RuIr₂Ge in Fm3̄m | r²SCAN | magnetic moment per atom 0.88 μB per atom
HoSeH in P6̄m2 | PBEsol+SOC (remark: not the ground state) | magnetic moment per atom 1.27 μB per atom
CoPtAgCu in Pmm2, on the lattice of CoNiAgCu | PBEsol+SOC | magnetic moment per atom 0.39 μB per atom
Cs₂CaV₂O₇ in I4/mmm | r²SCAN | magnetic moment per atom 0.00 μB per atom
Fe₂Pd₃Ni₃ in Pmmm, -1% biaxial strain in the (001) plane | HISS | magnetic moment per atom 1.26 μB per atom
TiPd2Co in P4/mmm | MS2 | magnetic moment per atom 0.21 μB per atom
GdO2 in Fm-3m | PBEsol+U | magnetic moment per atom 2.00 μB per atom
Fe2Pt5Ni3 in C2/m, +1% uniaxial strain along [010] | GGA-PBEsol | magnetic moment per atom 0.95 μB per atom
iron oxychloride in P2/c, on the lattice of FeOBr | HSE | magnetic moment per atom 0.00 μB per atom
MnRhCoGe in F4̄3m, +1% uniaxial strain along [111] | GGA-PBEsol | magnetic moment per atom 1.25 μB per atom; vs lab value: MnRhCoGe (LiMgPdSn-type (Y-type) cubic Heusler, F-43m): saturation moment per atom = 1.225 μB (5 K, vibrating sample magnetometry up to 50 kOe)
HfZr₂Mn₃ in P3̄m1, spins ferromagnetic | LDA | magnetic moment per atom 0.42 μB per atom
PuGa2 in P6/mmm, +1.5% biaxial strain in the (11-20) plane | r²SCAN | magnetic moment per atom 1.89 μB per atom